BaPt2P3 (P2_1/c)
functional: TPSSh
theoretical widest gap near the Fermi level: 0.514 eV
theoretical gap between filled and empty levels: 0.514 eV

FrAsTeO6 (P312), neutral interstitial lithium (Li_i), 27 atoms per supercell
functional: SCAN+rVV10
theoretical widest gap near the Fermi level: 2.946 eV
theoretical gap between filled and empty levels: 0.000 eV

RhTe6Cl3 (R-3c), neutral Te interstitial, 40-atom cell
functional: HSE06+D3(BJ)
theoretical widest gap near the Fermi level: 1.528 eV
theoretical gap between filled and empty levels: 1.528 eV

PH4I (P4/nmm), germanium-on-phosphorus substitution (Ge_P), 1/8 substitution
functional: optB86b-vdW
remark: doubtful: the moment doesn't fit the electron count, so bands are partly filled on this k-mesh
theoretical widest gap near the Fermi level: 3.784 eV
theoretical gap between filled and empty levels: 0.000 eV

sillimanite (Al2SiO5)
functional: HSE06 hybrid DFT
theoretical widest gap near the Fermi level: 7.081 eV
theoretical gap between filled and empty levels: 7.081 eV
observed: band gap = 9.1 eV (single crystal, XPS valence edge plus core-level electron energy loss onset)

KAuO2 (Cmcm)
functional: HSE06 hybrid DFT
theoretical widest gap near the Fermi level: 3.228 eV
theoretical gap between filled and empty levels: 3.228 eV

GeBi4Te7 (P-3m1)
functional: rVV10
theoretical widest gap near the Fermi level: 0.392 eV
theoretical gap between filled and empty levels: 0.392 eV
observed: band gap = 0.17 eV (layered, alternating Bi2Te3 quintuple and GeBi2Te4 septuple layers, PbBi4Te7 type, single crystal, 23 K, ARPES)

Sc5In3N8 (R3m)
functional: r2SCAN meta-GGA
theoretical widest gap near the Fermi level: 1.144 eV
theoretical gap between filled and empty levels: 1.144 eV